According to Boltzmann equation in r²SCAN+rVV10, CuO4Pd3 [Pnnm] has a share of the lattice thermal conductivity that is tunnelling between modes at 300 K by the Boltzmann equation in r2SCAN of 0.56 % and a mean width of the phonons, as a share of their frequency, at 300 K by the Boltzmann equation in r2SCAN of 0.43 %.

At the r²SCAN level, Co2FeNi [P4/mmm] shows a largest atomic moment of 2.98 μB, a magnetisation of 1.89 T, a size of the spin polarisation at Fermi level of 64 % and a lead of parallel spins over the best other order of 160 meV per magnetic atom.

At the r²SCAN level, TaWGe [Ima2] shows an energy of formation of 0.01 eV/atom.

According to r²SCAN, Ta3GaC [Cmcm] has a bulk modulus of 234 GPa.

According to a thermal average over PBEsol's bands (fitted to HSE06's), GeBr4 [P-43m] (carriers: electrons) has an electrons' conductivity mass on HSE06's bands of 0.513 mₑ.

According to HSE, BCuSe3Sr [P6_3/m] has an electronic permittivity of 4.67, a lowest optical vibration at Γ of 14 cm⁻¹ and a highest vibration at Γ, with the longitudinal shift of 768 cm⁻¹.

According to GGA-PBEsol, AlMoSi [P3_112] has a volume of 14.1 Å³/atom.

According to GGA-PBEsol, Au2MgSc [Fm-3m] has a phonon-limited resistivity at 300 K along the best direction, with spin-orbit coupling of 18.23 μΩ cm, a ratio of the highest to the lowest resistivity by direction, with spin-orbit coupling of 1.00, a phonon-limited resistivity at 77 K by Ziman's formula, with spin-orbit coupling of 4.01 μΩ cm, a rise of the phonon-limited resistivity with temperature at 300 K, with spin-orbit coupling of 0.344 % per K, a Drude lifetime of the electrons at 300 K, with spin-orbit coupling of 7.5 fs and a plasma energy in PBEsol, with spin-orbit coupling of 5.99 eV.

According to a learned potential, at 300 K with vibrations, on a structure that the potential relaxed and DFT didn't, tantalum oxynitride [P2_1/c] has a volume at 300 K with vibrations by a learned potential of 10.65 Å³ per atom. Experimentally, TaON (C2/m) has a volume of 13.51 Å³/atom (diffraction).

At the HSE06 with spin-orbit coupling level, As2BiHg2K2Na2SbSr2 [Pm] shows an excess of the least direct gap over the band gap with spin-orbit coupling in HSE06 of 0.00 eV.

According to r²SCAN+rVV10, In3Ta2O6 [P63/mcm] has a width of the clear window above the lowest plasmon of 0.19 eV, a width of the hyperbolic range of photon energy of 3.03 eV, a chroma C* of 5, a lightness L* of 80, a redness a* of 2 and a yellowness b* of 5.

At the r²SCAN, at 300 K with vibrations level, cobalt(II) telluride [P6_3/mmc] shows a volume at 300 K with vibrations by r2SCAN of 18.98 Å³ per atom.

At the derived from AMSET without the carriers' screening of phonons (r²SCAN's bands fitted to HSE06's, with spin-orbit coupling), and from the phonons' Boltzmann equation (r²SCAN) level, AgInSiTe4 [I-4] (temperature: 300) shows a peak figure of merit with electrons at 900 K for the lattice scaled from 300 K of 1.41.

At the r²SCAN+U level, NiB4O7 [Cmcm] shows a largest atomic moment of 1.71 μB, a magnetisation of 0.00 T and a lead of parallel spins over the best other order of -2 meV per magnetic atom.

At the HSE level, B6O12W [Pnnm] shows an energy of formation of -2.27 eV/atom.

At the r²SCAN+U level, CuMn2NiO6 [P1] shows a calculated band gap of 0.06 eV.